First-principles data

crystal  space group  system  method  remark  result  experimental value
HfTiRuPtSb2  Cc  -  DFT (r2SCAN)  -  a-axis length 8.824 angstrom; cell length b 8.822 angstrom; lattice constant c 7.618 angstrom; calculated density 10.51 g/cm3; average distance from each atom to its closest neighbor 2.664 angstrom; cell angle beta (conventional cell) 125.3 deg  -
GeSn2S5Se  P3m1  -  rVV10  -  V/N 23.1 Å³ per atom  -
Ba3Sc4O9  R-3m  -  hybrid DFT (HSE06)  -  ΔE_f -3.37 eV per atom  -
Fe3Ni3Ga2  Fmmm  -  DFT (LDA)  -  net magnetization 0.99 μ_B/atom  -
VAu  P4/mmm  at the lattice parameters of VPt  hybrid DFT (HSE06)  -  computed E_gap 0.00 eV  -
CoB  Pnma  +1.5% biaxial strain in the (010) plane  DFT (r2SCAN)  -  a-axis length 5.190 angstrom; cell length b 3.004 angstrom; lattice constant c 3.940 angstrom; calculated density 7.541 g/cm3; average distance from each atom to its closest neighbor 1.957 angstrom; minimum first-shell distance around B 1.823 angstrom  CoB (Pnma): a = 5.243, b = 3.037, c = 3.948 Å (diffraction, on the paper's own axes); unstrained CoB (Pnma): density 7.32 g/cm³ (theoretical density)
Ba3MgN2O  P4/mmm  -  DFT (r2SCAN)  -  hole effective mass (harmonic mean over directions) 0.710 m0  -
rhombohedral KNbO3  R3m  -0.5% biaxial strain in the (10-10) plane  GLLB-SC  -  computed lowest direct band-gap energy E_dir 5.182 eV  -
Li3H3P2  Pm  -  r2SCAN+D4  doubtful  min. optical phonon freq. at Γ (imag. as negative) -218.0 cm^-1; average high-frequency dielectric constant 4.188; direction-averaged n(0) 2.046  -
Au9InSb2  P-3m1  -  SOGGA11  -  ΔE_f 0.01 eV per atom  -
MgNiPd2  P4/mmm  -  MS1  -  V/N 13.8 Å³ per atom  -
CaPd2Ga3  P6/mmm  -  PET-MAD-S 1.6 (machine-learned potential)  without LO-TO splitting  maximum zone-center phonon frequency (no LO-TO splitting) 244 cm^-1  -
TiV3Ru4  P4/mmm  -  OFR2  -  density of electronic states g(E) within roughly 0.2 eV on either side of the Fermi level 1.299 states/eV per atom  -
B2PAs  Pmc21  (001) in-plane biaxial strain of +2.4%  DFT (LDA)  -  computed E_gap 0.66 eV  -
Mg2CdZnO4  P-4m2  under 2 GPa  DFT (r2SCAN)  -  relative volume variation -1.515 %  -
Ga2Al5P4Sb3  R3m  +3% biaxial strain in the (11-20) plane  DFT-PBEsol  without LO-TO splitting  maximum zone-center phonon frequency (no LO-TO splitting) 415 cm^-1  -
KLi2F3  Immm  -1.6% biaxial strain in the (010) plane  DFT (r2SCAN)  -  V/N 11.2 Å³ per atom  -
Cd2MnI5Cl  Cm  -3% uniaxial strain along [100]  DSH  -  max. atomic spin moment m_s 4.680 Bohr magnetons  -
In3AlN2P2  Amm2  -  rev-vdW-DF2  -  V/N 19.3 Å³ per atom  -
Sc2TiAlC  P4/mmm  -  DFT-PBEsol  -  density of electronic states g(E) within roughly 0.2 eV on either side of the Fermi level 0.468 states/eV per atom; shear modulus (VRH average) 97.95 GPa; polycrystalline Young's modulus (Hill) 231.8 GPa; c11 269.5 GPa; c12 32.54 GPa; c13 51.10 GPa  -
InBSb2  Pmm2  -  hybrid DFT (HSE06)  -  ΔE_f 0.97 eV per atom  -
VCu3  Pm-3m  -  EV93  -  density of electronic states g(E) within roughly 0.2 eV on either side of the Fermi level 0.603 states/eV per atom; mean magnitude of the group velocity on the Fermi surface 3.733 10⁵ m/s; spin polarisation near the Fermi level -13.06 %; max. atomic spin moment m_s 2.194 Bohr magnetons  -
Li4OBrI  I4mm  -  hybrid DFT (HSE06)  -  computed E_gap 5.36 eV  -
BiSBr  P21/m  (100) in-plane biaxial strain of -0.8%  MACE-MPA-0+D3(BJ) (machine-learned potential)  -  strain energy 0.591 meV per atom; mean biaxial stress (tension positive) -0.393 GPa  -
RuRh2Pt  I-4m2  -  PET-OMat-S (machine-learned potential)  -  shear modulus (VRH average) 142.5 GPa; polycrystalline Young's modulus (Hill) 361.0 GPa; c11 400.8 GPa; c12 184.1 GPa; c13 188.7 GPa; c33 392.3 GPa  -
ZrTiV4Mo6  C2/m  -  DFT-PBEsol  -  computed E_gap 0.00 eV  -
Ba2Ga4SeS3Te4  Pm  -  PET-MAD-S 1.6 (machine-learned potential)  -  isotropic aggregate V_S 1.832 km s⁻¹; Debye temperature from elastic constants 191.6 K  -
Sc2ZnPd  Fm-3m  -  DFT (r2SCAN)  -  density of electronic states g(E) within roughly 0.2 eV on either side of the Fermi level 0.590 states/eV per atom; mean magnitude of the group velocity on the Fermi surface 5.341 10⁵ m/s; directionally averaged bare plasma frequency 5.047 eV; ρ_0λ averaged over transport directions 11.05 10⁻¹⁶ Ω m²  -
HgN2  C2/m  -  hybrid DFT (HSE06)  -  computed lowest direct band-gap energy E_dir 1.159 eV  -
MoPt3  I4/mmm  -  DFT-PBEsol  -  V/N 14.9 Å³ per atom  -
Cu2TeBr6  R-3  +1.2% [1-100] uniaxial strain  r2SCAN+D3(BJ)  -  strain energy 0.384 meV per atom; axial stress under uniaxial loading (tensile positive) 0.360 GPa  -
Zr2Si  I4/mcm  (001) in-plane biaxial strain of +0.8%  PET-OMat-S (machine-learned potential)  -  V/N 19.7 Å³ per atom  unstrained Zr2Si (I4/mcm): volume 19.29 Å³/atom (diffraction)